Simulation summary

Hf3NbC2Si2 (space group P3m1) by PET-OMat-S (machine-learned potential) => elastic constant C44 131.4 GPa, VRH Poisson's ratio 0.252, longitudinal wave speed cL in a polycrystal 5.615 km s⁻¹, speed of sound (shear waves, polycrystal) 3.233 km s⁻¹, θD^el 431.6 K
rhombohedral lanthanum iron oxide (space group R3̄c, No. 167) by HSE => highest spin moment of any atom 4.190 μB [experiment: LaFeO3 (Pnma): ordered moment = 4.6 μB (for Fe)]
ZrCr₂Mn (space group F4̄3m, No. 216), keeping the TiCr₂Mn lattice by PBEsol+SOC => DOS near EF (about ±0.2 eV) 0.631 states/eV per atom, highest spin moment of any atom 0.000 μB
CaAgAs (space group I4/mmm, No. 139) by OFR2 => formation energy from the elements -0.68 eV/atom
Ca2MgO3 (space group P-3m1) by DD-RSH-CAM => theoretical direct band gap 7.587 eV
Ga4PSb3 (space group Cm), -2.4% biaxial strain in the (001) plane, other dimensions held by GGA-PBEsol => DOS near EF (about ±0.2 eV) 0.036 states/eV per atom, energy relative to the unstrained structure 13.50 meV atom⁻¹, avg. in-plane stress (+ = tension) -3.626 GPa
Be₂GeTiP₄ (space group I4̄, No. 82) by r²SCAN => theoretical energy gap 0.89 eV
HgCd₃O₄ (space group Pmmm, No. 47), uniaxial [010] strain of +3% by optB88-vdW => theoretical energy gap 0.00 eV
Ir₂CuNiAl₄ (space group C222, No. 21) by HSE => θD^el 454.4 K
hexagonal diamond Si (space group P63/mmc) by QSGW => theoretical direct band gap 1.843 eV [experiment: Si (diamond, Fd-3m): smallest direct gap = 3.4 eV (approximate)]
MnPb₂ (space group I4/mcm, No. 140), keeping the MnSn₂ lattice by r²SCAN+SOC => magnetic moment 1.21 Bohr magnetons per atom
Mg₄GaSn (space group P4/mmm, No. 123) by MS-B86bl => DOS near EF (about ±0.2 eV) 0.356 states/eV per atom
MgAgCl₃ (space group R3̄, No. 148), +4.5% isotropic strain within the (0001) plane by r²SCAN+D3(BJ)-ATM => softest optical mode frequency at q = 0 (negative if unstable) 17.38 cm-1, mean high-frequency relative permittivity 3.275, long-wavelength index of refraction (isotropic average) 1.810, refractive index difference ne − no -0.075
In₄SeS₃ (space group Cm, No. 8), (100)-plane biaxial strain: +1%, cell clamped out of plane by r²SCAN => theoretical energy gap 0.94 eV
ScBi3Se4Cl4 (space group Cm) by MACE-MPA-0+D3(BJ) (machine-learned potential) => formation energy from the elements -1.10 eV/atom
Sr₃La₄O₉ (space group R32, No. 155), keeping the Ba₃La₄O₉ lattice by r²SCAN+D4 => mean high-frequency relative permittivity 3.757, long-wavelength index of refraction (isotropic average) 1.938, refractive index difference ne − no -0.014
In₃Al₂P₃As₂ (space group Imm2, No. 44), -2% isotropic strain within the (001) plane by GGA-PBEsol (remark: without LO-TO splitting) => top zone-centre optical mode 422 cm-1
Nb6PtSn (space group Pm-3) by r²SCAN+SOC => mean atomic volume 17.9 Å³ per atom
Ga₂Hf₂O₇ (space group C2/m, No. 12) by SevenNet-l3i5 (machine-learned potential) => softest optical mode frequency at q = 0 (negative if unstable) -74.05 cm-1
TiNi₂Al (space group P4/mmm, No. 123) by optB86b-vdW (remark: doubtful: it includes the strain energy of another functional's geometry) => formation energy from the elements -0.53 eV/atom
silver aluminium diselenide (AgAlSe₂) (space group P4̄m2, No. 115) by WC (remark: doubtful: it includes the strain energy of another functional's geometry) => ΔE (vs. I4̄2d phase) 35.01 meV atom⁻¹
HfIn₂N₂ (space group Pm, No. 6) by PET-OMat-S (machine-learned potential) (remark: doubtful: it includes the strain energy of another functional's geometry) => formation energy from the elements -0.41 eV/atom
copper selenophosphate (Cu₃PSe₄) (space group P4̄3m, No. 215) by r²SCAN => formation energy from the elements -0.17 eV/atom
TiSiC₂ (space group P4̄m2, No. 115) by HSE => theoretical energy gap 1.55 eV
Hf₂VCN₂ (space group Cm, No. 8) by BLYP (remark: doubtful: it includes the strain energy of another functional's geometry) => formation energy from the elements -1.00 eV/atom
Cd₂Zn₃O₅ (space group R3m, No. 160) by r²SCAN => length of lattice vector a 3.328 Å, c 42.02 Å, D_calc 6.192 g cm⁻³, avg. NN distance rNN 1.999 Å
SnGe (space group P3̄m1, No. 164), +1.6% isotropic strain within the (0001) plane by r²SCAN => DOS near EF (about ±0.2 eV) 0.168 states/eV per atom, mean Fermi velocity ⟨vF⟩ 4.182 10⁵ m/s, energy relative to the unstrained structure 4.301 meV atom⁻¹, avg. in-plane stress (+ = tension) 1.577 GPa
GaAl₃N₄ (space group P4̄m2, No. 115), -1% isotropic strain within the (100) plane by optB88-vdW => theoretical direct band gap 3.477 eV [experiment: Al0.75Ga0.25N (alloy, wurtzite, P63mc): band gap = 5.25 eV (film, 300 K, deep-UV photoluminescence)]
Ni₅Al₃ (space group Cmmm, No. 65), +3% isotropic strain within the (010) plane by r²SCAN => longest center-to-vertex distance in the Ni coordination polyhedron 2.981 Å, strain along the (010) plane normal -3.419 %
Fe3RuPt4 (space group I4/mmm) by r²SCAN (remark: not the ground state) => magnetic moment 1.47 Bohr magnetons per atom
AlBN₂ (space group Pm, No. 6), uniaxial [100] strain of -1% by r²SCAN+rVV10 => length of lattice vector a 3.096 Å, b 2.779 Å, c 4.434 Å, D_calc 2.924 g cm⁻³, avg. NN distance rNN 1.528 Å, d_min(N–first shell) 1.369 Å
Al₂NP (space group P4̄m2, No. 115) by r²SCAN+D3(BJ) => formation energy from the elements -0.94 eV/atom